Simulation summary

Ti3Pd [P4/mmm], no spin / r2SCAN meta-GGA / density 6.49 g/cm³ / cohesive energy 4.76 eV/atom / states at Fermi level 1.505 per eV per atom
La3AgSnS7 [P63, No. 173] / r2SCAN+rVV10 / theoretical band gap 2.37 eV
Sb2Se2S [R-3m, No. 166] / HSE06+D3 / theoretical band gap 0.00 eV; vs lab value: Sb2Se2S (alloy, Pnma): band gap = 1.25 eV (nanostructure, optical absorption)
Ca2AgGa7(100) slab [P-4m2, No. 115] / r2SCAN meta-GGA / surface energy 0.89 J/m2
HfFeAl [Cmcm] / r2SCAN meta-GGA / spin polarisation of the current, negative for the minority spin 0.00 % / lowest plasma frequency of any direction 1.76 eV / highest plasma frequency of any direction 2.30 eV / resistivity times mean free path 31.7 10⁻¹⁶ Ω m² / resistivity times mean free path, along the best axis 26.0 10⁻¹⁶ Ω m² / resistivity times mean free path, along the worst axis 38.6 10⁻¹⁶ Ω m²
BiGa7Ti8F48 [P-1, No. 2] / r2SCAN+U (remark: the magnetic order is undecided) / net magnetic moment 0.12 μB/atom
Lu2WO6 [P2/c, No. 13] / r2SCAN meta-GGA / energy of a vacancy of O in a face 4.25 eV
Bi2GeO5 [Cmc21, No. 36] / r2SCAN meta-GGA / density 8.09 g/cm³ / cohesive energy 4.36 eV/atom
GeAs4Te7 [P-3m1, No. 164] / optB86b-vdW / theoretical band gap 0.17 eV
Ti4Al(105) slab [Imma, No. 74] / GGA-PBEsol / surface energy 2.12 J/m2
Rb2CrS3 [C2/c, No. 15] / HSE06 hybrid DFT / theoretical band gap 1.20 eV
CaSnO3 [Cmcm, No. 63] / r2SCAN's harmonic phonons, and in part a learned potential's expansion of a structure that it relaxed and DFT didn't / zero-point shift of the gap, with r2SCAN's phonons -567 meV / shift of the gap at 300 K from the static crystal's, with r2SCAN's phonons -724 meV / change of the gap with temperature near 300 K, with r2SCAN's phonons -1.000 meV/K
Ni5B2(30-1) slab [C2/c, No. 15], NSP calculation / RPBE / work function 4.73 eV
Cu2Ta4O11 [C2/c, No. 15], compare: mixture / GGA-PBEsol / band gap in PBEsol 1.35 eV
ZrTi7N8 [Fm-3m], dilute As solute / r2SCAN meta-GGA / heat of solution of As on N's site 2.12 eV / heat of solution of As on N's site at saturation 3.80 eV / change of volume by one atom of As on N's site 14.3 Å³
Lu4Hf3O12 [P-1, No. 2], neutral Hf monovacancy (VHf) / r2SCAN meta-GGA / change of the net moment by a vacancy 0.00 μB